Computed values

According to DFT-PBEsol, SnSSe (P1) has a volume of 29 Å³/atom.

At the MACE-MPA-0 (machine-learned potential) level, Hf5ZrN6 (hafnium zirconium nitride) (P-6m2) (under biaxial strain of -2.4% in the (11-20) plane) shows a volume of 11 Å³/atom.

According to DFT-PBEsol, SrSnTi2O6 (strontium tin titanium oxide) (P4/mmm) has a ΔHf of -2.7 eV/atom.

According to MACE-MPA-0 (machine-learned potential), MgRbBO3 (P63/mmc) has a bulk elastic modulus of 89 GPa.

According to DFT (r2SCAN), Cd2HgF6 (cadmium mercury fluoride) (P-3m1) (under biaxial strain of +3% in the (0001) plane) has an effective mass of electrons of 0.42 m0.

At the DFT (LDA) level, alpha-PbO (P4/nmm) shows a lowest optical phonon frequency at Γ (imaginary shown as negative) of 87.15 cm-1.

According to DFT-PBEsol, the Mn-Fe-Pd-Ni compound MnFePd3Ni3 (Pmmm) (at a pressure of 1.5 GPa) has a density of states N(E) averaged over approximately EF ± 0.2 eV of 0.677 states/eV per atom, a DOS spin polarization near EF of -37.27 % and a highest spin moment of any atom of 3.615 μ_B.

According to optB88-vdW, CdI2-type HfS2 (remark: without LO-TO splitting) has an ω_max(Γ) of 331 cm-1. When it is measured, the highest zone-centre phonon is 337.4 cm⁻¹ (1T, single crystal, 300 K, Raman scattering).

According to MEAM (force field), the Pt-Cu compound PtCu5 (Cmmm) (uniaxial ε_[001] = +2%, ε⊥ = 0) has a strain-induced change in total energy of 2.795 meV/atom and a longitudinal stress in uniaxial tension (+) or compression (−) of 3.542 GPa.

According to DFT (r2SCAN), Sr2CaTi2O7 (strontium calcium titanium oxide) (I4mm) has an effective mass of electrons of 0.65 m0.

According to r2SCAN+D3(BJ), CdHgSe2 (P3m1) has a volume of 29 Å³/atom.

According to DFT (LDA), Na2CO3 (C2/m) has an effective mass of electrons of 0.62 m0.

At the LDA (VWN) level, VNbO4 (vanadium niobium oxide) (Cmmm) shows a net magnetization of 0.3 μ_B/atom.

At the DFT-PBEsol level, SnHfO4 (tin hafnium oxide) (Cmmm) (remark: without LO-TO splitting) shows an ω_max(Γ) of 769 cm-1.

At the PBE+D3(BJ) level, an atomically thin sheet of InBiSeTe2 (remark: doubtful) shows an electron affinity (EA) of 4.8 eV.

At the DFT (r2SCAN) level, ordered Ta0.5Nb0.5N (P321) (uniaxial strain ε = +1.5% along [1-100]) shows a density of states N(E) averaged over approximately EF ± 0.4 eV of 0.105 states/eV per atom.